Crystal  Space group  System  Method  Remark  Result  measured
K3Ta2NbO9  #123  +2% biaxial strain in the (110) plane  DFT-PBEsol  -  lattice parameter a 4.002 Å; c 12.20 Å; calculated density 6.088 g cm⁻³; mean nearest-neighbour distance 2.163 Å; shortest bond length from O to its first coordination sphere 2.001 Å; d_max from O to its first coordination shell 2.036 Å  -
Ru3IrO8  #65  +1% biaxial strain in the (010) plane  GFN1-xTB (tight binding)  -  total energy per atom referenced to zero strain 1.866 meV/atom; mean in-plane stress σ∥ (positive = tensile) 2.954 GPa  -
Al4PAs3  P-4m2  -  DFT-r2SCAN  -  K0 80 GPa  -
ordered Ge0.5Si0.5O2  #65  +1.2% uniaxial strain along [001]  DFT-PBEsol  -  total energy per atom referenced to zero strain 1.815 meV/atom; uniaxial stress (+ tensile, − compressive) 5.772 GPa  -
ScGaO3  R32  +1.2% biaxial strain in the (0001) plane  B3LYP+D3(BJ)  -  calculated band gap 5.50 eV  -
LuNi5  #191  -1.2% biaxial strain in the (11-20) plane  DFT-PBEsol  -  magnetization M 0.21 μB per atom  -
LiMg2Hg  Fm-3m  -  MACE-MPA-0 (machine-learned potential)  -  arithmetic mean of the Voigt and Reuss shear moduli 18.51 GPa; E_Hill 47.98 GPa; C11 46.65 GPa; C12 35.59 GPa; C44 38.99 GPa; Hill-averaged Poisson ratio 0.296  -
LiCaP  #189  -1% biaxial strain in the (0001) plane  AM05  -  direction-averaged hole mass mh (harmonic mean) 0.314 m₀; total energy per atom referenced to zero strain 1.308 meV/atom; mean in-plane stress σ∥ (positive = tensile) -1.088 GPa  -
CoCu  #12  C2/m order  DFT-PBE  -  calculated density 8.900 g cm⁻³; mean nearest-neighbour distance 2.469 Å; lattice parameter a 10.94 Å; unit-cell parameter b 2.514 Å; c 5.112 Å; β (conventional cell) 102.9 deg  -
CdHgSeTe  #160  +1% uniaxial strain along [0001], other dimensions held  DFT-PBEsol  -  total energy per atom referenced to zero strain 0.613 meV/atom; uniaxial stress (+ tensile, − compressive) 0.738 GPa  -
Sc4InAlN6  #8  -  PET-OMAD-S (machine-learned potential)  without LO-TO splitting  highest phonon wavenumber at q = 0 (without LO–TO splitting) 672 cm^-1  -
In4Ga2Se5S  -  nanosheet, +1.5% biaxial strain in its plane  MACE-MPA-0 (machine-learned potential)  -  total energy per atom referenced to zero strain 3.644 meV/atom; mean normal membrane stress (tension positive) 1.088 N/m  -
NaNbO3  #161  -  DFT-PBE  -  C44 33.16 GPa; Hill-averaged Poisson ratio 0.314; polycrystalline longitudinal sound velocity 6.032 km/s; shear sound speed (polycrystalline) 3.144 km/s; θD^el 453.3 K  -
RbSn2PCl6  #123  -  WC  -  average DOS within approximately ±0.2 eV of the Fermi level 1.395 states/eV per atom  -
B1 InSb  -  -  DFT-r2SCAN  -  V/N 28.2 Å³ per atom  InSb (F-43m): volume 33.98 Å³/atom (diffraction)
Zr2NbN3  #164  -1% biaxial strain in the (0001) plane  DFT-PBEsol  -  average DOS within approximately ±0.2 eV of the Fermi level 0.375 states/eV per atom; total energy per atom referenced to zero strain 3.450 meV/atom; mean in-plane stress σ∥ (positive = tensile) -4.509 GPa  -
Ge2HfN4  #6  +4.5% biaxial strain in the (010) plane  DFT-PBE  doubtful  direction-averaged hole mass mh (harmonic mean) 1.458 m₀  -
RbNaPtI6  F-43m  -  PET-OMat-S (machine-learned potential)  without LO-TO splitting  highest phonon wavenumber at q = 0 (without LO–TO splitting) 175 cm^-1  -
LaRu3SiSb  #187  -0.8% uniaxial strain along [1-100]  DFT-PBE  -  average DOS within approximately ±0.2 eV of the Fermi level 0.874 states/eV per atom  -
wurtzite BeTe  -  -  MACE-MPA-0 (machine-learned potential)  -  C44 29.77 GPa  -
A-type Sc2O3  -  -  DFT-PBE  -  wavenumber of the lowest-lying optical phonon at the Brillouin zone centre (negative if imaginary) 176.2 cm^-1  -
bcc Ba  -  -  MACE-MPA-0 (machine-learned potential)  -  arithmetic mean of the Voigt and Reuss shear moduli 5.35 GPa; E_Hill 13.98 GPa; C11 15.65 GPa; C12 10.16 GPa; C44 8.36 GPa; Hill-averaged Poisson ratio 0.306  shear modulus 4.9 GPa (bcc), Young's modulus 12.65 GPa (bcc), C11 12.6 GPa (single crystal), C12 8 GPa (single crystal), C44 10 GPa (bcc), Poisson's ratio 0.28 (A2, 298 K)
BAlP2  #156  -  DFT-PBE  -  C33 291.3 GPa; C44 56.54 GPa; Hill-averaged Poisson ratio 0.218; hardness (Vickers, empirical estimate) 10.78 GPa; polycrystalline longitudinal sound velocity 8.779 km/s; shear sound speed (polycrystalline) 5.273 km/s  -
Mg2ZrTiO6  #38  -  DFT-PBEsol  doubtful  direction-averaged hole mass mh (harmonic mean) 1.583 m₀  -
Li2TaNbO6  #83  -  GW (G₀W₀@PBEsol)  -  calculated direct band gap 3.548 eV  -
In4TeSe2S  #42  -1% biaxial strain in the (001) plane  DFT-PBE  -  calculated band gap 0.00 eV  -
In3P2Sb  #156  on the lattice of In3As2Sb  DFT-PBEsol  -  mean nearest-neighbour distance 2.659 Å; mean P-site bond distance (CN = 4) 2.648 Å  -
RuPtNiSi6  #156  -  DFT (LDA)  -  V/N 14.3 Å³ per atom  -
rock-salt CdSe  -  -  DFT-r2SCAN  -  V/N 23.1 Å³ per atom  CdSe (P63mc): volume 28.05 Å³/atom (diffraction)
Ni2AgAl  #225  -  MS2  doubtful: it includes the strain energy of another functional's geometry  ΔHf -0.14 eV/atom  -
HfVO4  Pc  +2% biaxial strain in the (001) plane  PET-OMat-S (machine-learned potential)  -  total energy per atom referenced to zero strain 9.339 meV/atom; mean in-plane stress σ∥ (positive = tensile) 6.709 GPa  -
Nb2O5  P21/m  -2.4% uniaxial strain along [100]  PBE+D3(BJ)  -  V/N 12.7 Å³ per atom  unstrained Nb2O5 (C2/c): volume 11.91 Å³/atom (diffraction)